DFT results

Ba2GaTaO6 (P4/mmm); MACE-MPA-0 (machine-learned potential); bulk modulus: 141 GPa
Cs2SeBr6 (Fm-3m), +1% biaxial strain in the (001) plane, other dimensions held; GGA-PBEsol; lowest optical phonon at the zone centre (negative if imaginary): 34.87 cm⁻¹; mean electronic relative permittivity: 4.364; long-wavelength refractive index (mean over directions): 2.089; birefringence (extraordinary less ordinary index): 0.003
TiNbGe2 (Cmmm); MACE-MPA-0 (machine-learned potential) (remark: without LO-TO splitting); highest zone-center phonon frequency: 254 cm⁻¹
KHgSb (P63/mmc); HSE; calculated band gap: 0.0 eV [experiment: band gap 0.2 eV (roughly, an indirect gap, at 10 K, by angle-resolved photoemission, on a single crystal)]
LaCo4Sb12 (Im-3); GGA-PBE; formation energy: -0.3 eV per atom
HgTe (mercury telluride) (F-43m); PET-MAD-S 1.6 (machine-learned potential); shear modulus (Hill average): 8.86 GPa; Young's modulus (Hill average): 24.67 GPa; energy relative to the wurtzite structure: -1.82 meV/atom; Poisson's ratio (Hill average): 0.391; longitudinal speed of sound in a polycrystal: 2.548 km/s; transverse speed of sound in a polycrystal: 1.076 km/s [experiment: shear modulus 14.6 GPa (290 K, Hill average from single-crystal stiffnesses), Young's modulus 39.4 GPa (290 K, Hill average from single-crystal stiffnesses), Poisson's ratio 0.344 (isotropic average of measured elastic constants), longitudinal speed of sound 2.76 km/s (298 K)]
Ca6MgTl (R-3m), -3% biaxial strain in the (0001) plane; GGA-PBEsol; density of states within about 0.2 eV of the Fermi level: 0.829 states/eV per atom; energy relative to the unstrained cell: 11.67 meV/atom; mean in-plane stress, positive in tension: -1.842 GPa
WMo3 (P2/m); EAM (force field); bulk modulus: 289 GPa
TaSi7C8 (R3m), +1.6% uniaxial strain along [0001]; GGA-PBE (remark: doubtful: the average over energy may be far from the value at the Fermi level itself, and can even change the other way); density of states within about 0.4 eV of the Fermi level: 0.148 states/eV per atom
Rh (rhodium); PW91; volume: 14 Å³ per atom [experiment: volume 13.75 Å³/atom (diffraction)]
Cu7Al (R-3m), -2.4% biaxial strain in the (11-20) plane, other dimensions held; EAM (force field); energy relative to the unstrained cell: 15.35 meV/atom; mean in-plane stress, positive in tension: -8.920 GPa
HfGeSn2O8 (Pmm2); rVV10; mean electron effective mass: 0.18 electron masses
RuCoNi2Si8 (P4mm), -1% biaxial strain in the (001) plane; GGA-PBE; volume: 14 Å³ per atom
In3GaSb4 (Amm2), at 6 GPa; r2SCAN+D4; calculated band gap: 0.2 eV
PdFe3 (C2/m); GGA-PBE (remark: not the ground state); mean distance from the Pd site to its 12 nearest neighbours: 2.656 Å
BiSbGa2Te6, 2D sheet, +3% biaxial strain in its plane; GGA-PBE; mean distance to the nearest neighbour: 2.732 Å; height between the outermost atoms: 8.576 Å; shortest distance from Bi to its first shell of neighbours: 3.001 Å; longest distance from Bi to its first shell of neighbours: 3.390 Å
CoAg2Cu (Pmm2), at 12 GPa; LDA; net magnetic moment: 0.4 μB per atom
CdSiN2 (R3m), on the lattice of ZnSiN2; GGA-PBEsol (remark: without LO-TO splitting); highest zone-center phonon frequency: 1216 cm⁻¹
face-centered cubic thallium; GGA-PBEsol (remark: doubtful); energy relative to the hcp structure: 19.21 meV/atom
Pt2Cu3 (P-3m1); WC (remark: doubtful); density of states within about 0.2 eV of the Fermi level: 0.753 states/eV per atom
GeSiC2 (I-42d); GGA-PBE; formation energy: 0.0 eV per atom
orthorhombic calcium chloride (Pnnm), +2% biaxial strain in the (100) plane; HSE; calculated smallest direct gap: 7.026 eV [experiment: unstrained CaCl2 (Pnnm): band gap 10.5 eV (single crystal, XPS and quantum yield)]
Ga2Al4PAs5 (P3m1); PBEsol+D3(BJ); hole mass (harmonic mean over directions): 0.229 m_e
TiMoSeS (P3m1); GGA-PBEsol; lattice constant a: 3.259 Å; lattice constant c: 6.600 Å; density: 6.972 g/cm³; mean distance to the nearest neighbour: 2.458 Å; shortest distance from Mo to its first shell of neighbours: 2.439 Å; longest distance from Mo to its first shell of neighbours: 2.603 Å
RbCdF3 (Pm-3m), -1.5% biaxial strain in the (110) plane; GGA-PBE; density: 4.709 g/cm³; mean distance to the nearest neighbour: 2.415 Å; shortest distance from Cd to its first shell of neighbours: 2.218 Å; longest distance from Cd to its first shell of neighbours: 2.251 Å; strain normal to the (110) plane: 1.472 % [experiment: unstrained RbCdF3 (perovskite (cubic), Pm-3m): density 4.971 g/cm³ (298 K, X-ray)]
ZnSiO3 (zinc metasilicate) (Ibam), -2% biaxial strain in the (100) plane; GGA-PBEsol; longest distance from Si to its first shell of neighbours: 1.630 Å; strain normal to the (100) plane: -0.430 %
FeCoPdMn (Pmmm); GGA-PBEsol; volume: 13 Å³ per atom
CsPbBrCl2 perovskite (P4/mmm), +2.25% uniaxial strain along [001]; GW (G0W0 from PBE); calculated band gap: 2.7 eV [experiment: unstrained CsPbBrCl2 (alloy, Pnma): band gap 2.88 eV]
Cr3B4 (Immm), +1.5% biaxial strain in the (100) plane; GGA-PBEsol; volume: 8 Å³ per atom [experiment: unstrained Cr3B4 (Immm): volume 8.20 Å³/atom (diffraction)]
WTe2, sheet, -0.75% biaxial strain in its plane; GGA-PBE; hole mass (harmonic mean over directions): 0.423 m_e; energy relative to the unstrained cell: 1.824 meV/atom; mean in-plane stress, positive in tension: -0.804 N/m
Sn (tin) (Cmcm); GFN1-xTB (tight binding) (remark: without LO-TO splitting); highest zone-center phonon frequency: 240 cm⁻¹ [experiment: Sn (beta-Sn, body-centred tetragonal, I41/amd): highest zone-centre phonon 125.1 cm⁻¹ (300 K, Raman scattering)]
Na3LiCl4 (P-43m); GGA-PBE; density: 1.625 g/cm³; mean distance to the nearest neighbour: 2.528 Å; lattice constant a: 6.059 Å; mean distance from the Cl site to its 4 nearest neighbours: 2.628 Å